First-principles data

Crystal, Space group, System, experiment, Method, Remark, Result
monoclinic HfSSe, No. 11, -, -, HSE06+D3(BJ), -, onset of strong absorption (10 per μm) 2.370 eV; reflectance at 589 nm 31.93 %; refractive index at 589 nm 3.596; extinction coefficient at 589 nm 0.081; refractive index at 193 nm 2.579; extinction coefficient at 193 nm 1.721
tetragonal Mg4IrCu, No. 123, -, -, vdW-DF, -, calculated band gap 0.00 eV
tetragonal FeNi2 (001) surface, No. 141, thickness t = 10.5 Å, -, DFT (PBEsol), doubtful, spin polarisation near the Fermi level -72.09 %
tetragonal CaPtZnAl2 (100) surface, No. 107, thickness t = 10.3 Å, -, DFT (PBEsol), -, density of states within about 0.2 eV of the Fermi level 0.570 states/eV per atom
MgBi2Te4, -, "bismuth-site zirconium in a sheet, on 1 of 8 sublattice sites", -, DFT (r2SCAN), -, lattice constant a 4.348 Å; height between the outermost atoms 10.97 Å; mean distance from the doped site to its 6 nearest neighbours 2.984 Å; change in area per atom -0.785 %
tetragonal TiNbMnRu (110) surface, No. 99, thickness t = 10.7 Å, -, r2SCAN+rVV10, -, work function 4.65 eV
tetragonal SrCu4As2, No. 136, "copper-site magnesium, on 1 of 16 sublattice sites", -, DFT (LDA), doubtful: it includes the strain energy of another functional's geometry, substitution energy -0.59 eV
hcp Ca, P63/mmc, -, -, hybrid DFT (HSE06), -, density of states within about 0.2 eV of the Fermi level 0.953 states/eV per atom; mean Fermi velocity 5.247 10⁵ m/s
tetragonal Co3Al2Si, No. 123, "aluminum-site tin, on 1 of 8 sublattice sites", -, MACE-MPA-0 (machine-learned potential), -, substitution energy 1.91 eV
orthorhombic CdHg2Te3 (110) surface, No. 22, thickness t = 4.5 Å, -, DFT (LDA), doubtful, density of states within about 0.2 eV of the Fermi level 0.329 states/eV per atom
tetragonal MgPt2In (100) surface, No. 139, thickness t = 4.2 Å, -, DFT (r2SCAN), -, surface energy 1.26 J/m2
monoclinic Ca2RuCuZn6, No. 12, -, -, AM05, -, calculated band gap 0.00 eV
rhombohedral Mg8LaSb6, No. 148, "antimony-site lead, on 1 of 12 sublattice sites", -, optB86b-vdW, doubtful: it includes the strain energy of another functional's geometry, substitution energy 0.96 eV
roterbärite (CuPdBiSe3), -, "(010) surface plane, thickness t = 7.9 Å", -, hybrid DFT (HSE06), -, mean distance to the nearest neighbour 2.449 Å; distance between the film's outermost nuclei 6.658 Å; shortest distance between two atoms 2.355 Å
tetragonal SrAg2Te2 (100) surface, No. 139, thickness t = 4.2 Å, -, HISS, -, calculated smallest direct gap 1.259 eV
trigonal Pd2CuIn (11-20) surface, No. 156, thickness t = 8.7 Å, -, DFT (PBEsol), -, surface energy 0.66 J/m2
orthorhombic Sc3Al2As3Se3, No. 25, -, -, rMS-RPBEl, -, volume 29.4 Å³/atom
tetragonal NiCuZnAl (110) surface, No. 99, thickness t = 4.1 Å, -, r2SCAN+rVV10, -, density of states within about 0.2 eV of the Fermi level 0.580 states/eV per atom
hexagonal Ba6GaBiSb, No. 174, -, -, SCAN, doubtful: it includes the strain energy of another functional's geometry, energy of mixing from Ba6GaSb2 and Ba6GaBi2 in the P-62m structure 0.664 meV/atom
rhombohedral Ir4Ni (10-11) surface, No. 166, thickness t = 9.3 Å, -, PET-OMat-S (machine-learned potential), -, surface energy 2.69 J/m2
GdFeO3-type YVO3, -, -, "ordered moment = 1.72 μB (low-temperature perovskite phase (below 75 K), single crystal, for V, neutron diffraction magnetic refinement)", hybrid DFT (HSE06), -, largest spin moment on one atom 1.616 μB
monoclinic Co5NiAl6 (100) surface, No. 10, thickness t = 18.0 Å, -, DFT (PBEsol), -, density of states within about 0.2 eV of the Fermi level 0.548 states/eV per atom
monoclinic Th2NAsO, No. 10, -, -, DFT (PBEsol), doubtful, static permittivity 26.3
monoclinic ordered InAs0.4Sb0.6 (010) surface, No. 8, thickness t = 6.7 Å, -, DFT (r2SCAN), -, electron affinity 4.37 eV